Calculated properties

With r²SCAN, we obtain for HfCoYN₃ in C2/m a maximum magnetic moment on an individual atom of 2.12 Bohr magnetons, a magnetisation μ0M of 0.00 T and a magnetic energy difference ΔE = E_other − EFM (lowest-energy other order) of -67.5 meV per magnetic atom.
With r²SCAN, we obtain for Mo₉Nb₄N₁₄ in P6₃/m a modulus of rigidity of 218.9 GPa and a tensile modulus of 531 GPa.
Calculations on Y2Fe3RhGe4 in P-4m2 with GGA-PBEsol yield a bulk modulus B0 of 143 GPa.
Calculations on Bi2CuInO6 in P1 with r2SCAN+rVV10 yield a density ρ of 8.74 g/cm³, a decomposition energy (negative if stable) of 80 meV per atom and a crystal binding energy relative to isolated atoms of 4.16 eV per atom.
Calculations on ordered Mg₀.₅Cd₀.₅S in Cmmm with r2SCAN+rVV10 yield a calculated VBM–CBM gap of 2.71 eV.
Calculations on CdBr₂Cl₃ in P1 (start: HSE06) with GW (G0W0 from HSE06) yield a calculated VBM–CBM gap of 3.88 eV.
Calculations on GaCrGeS5 in Pnma with r2SCAN+rVV10 (remark: the magnetic order is undecided) yield a magnetic moment per atom of 0.38 μB/atom.
Calculations on titanium monoarsenide in P6₃/mmc with GGA-PBEsol yield a density ρ of 6.08 g/cm³, a decomposition energy (negative if stable) of -91 meV per atom and a DOS at the Fermi level of 0.43 per eV per atom.
Calculations on the (210) surface of Mn4Ni in I4/m with r²SCAN yield a surface energy γ of 1.73 J/m^2.
Calculations on GaAsO4 in Pnc2 with r2SCAN+rVV10 yield a mean atomic volume of 9.3 Å3/atom. Experiment gives GaAsO4 (P3121) a volume of 13.63 Å³/atom (293 K, diffraction).
Calculations on a (1 1 0)-oriented δ-titanium(II) hydride surface in Fm-3m with r²SCAN yield a surface energy γ of 1.58 J/m^2.
With r2SCAN+rVV10, we obtain for phosphorus monoxide in P-1 a formation energy of -1.47 eV per atom.
Calculations on kullerudite (nickel diselenide) with r2SCAN+rVV10 yield a formation energy of -0.34 eV per atom. Experiment gives NiSe2 (Pa-3) a formation enthalpy of -108.9 kJ/mol (298 K, quoted from Gmelin's Handbook of Inorganic Chemistry).
With r²SCAN, we obtain for Ti₂HfN₄ in R-3m a magnetic moment per atom of 0.00 μB/atom.
With r²SCAN, we obtain for AlRu₃₄O₂ in R-3m a formation energy of -0.23 eV per atom.
Calculations on MoFe3Al6Si2 in C222 with r²SCAN yield a bulk modulus B0 of 140 GPa.
With r²SCAN, we obtain for Nb₅N₂ in P-1 a formation energy of -0.88 eV per atom.
Calculations on WSnO₃ in P-3 (without spin polarization) with r2SCAN+rVV10 yield a density ρ of 8.34 g/cm³, a crystal binding energy relative to isolated atoms of 5.82 eV per atom and a DOS at the Fermi level of 0.048 per eV per atom.
Calculations on Ir₃Te in P4/nmm with r²SCAN yield a density ρ of 14.78 g/cm³, a decomposition energy (negative if stable) of 129 meV per atom, a crystal binding energy relative to isolated atoms of 5.91 eV per atom and a DOS at the Fermi level of 0.85 per eV per atom.
With GGA-PBEsol, we obtain for YFeCuGe2 in P21/m (remark: the magnetic order is undecided) a magnetic moment per atom of 0.00 μB/atom.
With r²SCAN, we obtain for Be₂ScB₁₂ in Fm-3m a bulk modulus B0 of 230 GPa.
Calculations on Sr2Ag2O3 in Pmmn with r²SCAN yield a density ρ of 5.25 g/cm³, a decomposition energy (negative if stable) of 161 meV per atom and a crystal binding energy relative to isolated atoms of 4.20 eV per atom.
Calculations on MoGaCuO₅ in P-1 with r²SCAN yield a mean atomic volume of 11.7 Å3/atom.
Calculations on TaCsS₄ in Cc with HSE yield a calculated VBM–CBM gap of 2.03 eV.
With r2SCAN+DMFT at 600 K with a fixed double counting, we obtain for AlNi₂Fe₇ in P4/mmm (double counting: fixed, bands: r2scan, kelvin: 600) a magnetic-ion character at the poorer band edge in DMFT, set to 0 if gapless or if a wide band determines the gap of 0.00 %.
With r2SCAN+rVV10, we obtain for SnZrMgO₄ in P2₁/c a mean atomic volume of 12.9 Å3/atom.
With r²SCAN, we obtain for Ga₂V₃N in P4₁32 a magnetic moment per atom of 0.00 μB/atom.
Calculations on RbPO3 in Cmcm with r²SCAN yield a formation energy of -2.25 eV per atom. In experiments on RbPO3 (P21/c), the formation enthalpy is -1237 kJ/mol (298.15 K, National Bureau of Standards evaluation of decomposition pressures).
With HSE, we obtain for FeZn₂CuO₄ in P-3m1 a calculated minimum direct band gap of 1.87 eV, a density ρ of 5.53 g/cm³ and a decomposition energy (negative if stable) of 30 meV per atom.
With r²SCAN, we obtain for Ga₅C₄ in P2₁/c a mean atomic volume of 15.7 Å3/atom.
With r²SCAN, we obtain for Ni₅CoSi₃ in Amm2 a maximum magnetic moment on an individual atom of 1.10 Bohr magnetons, an abs(P(EF)) of 8 % and a magnetic energy difference ΔE = E_other − EFM (lowest-energy other order) of 5 meV per magnetic atom.
With r²SCAN, we obtain for Co₄MnCe in F-43m a magnetic moment per atom of 1.51 μB/atom.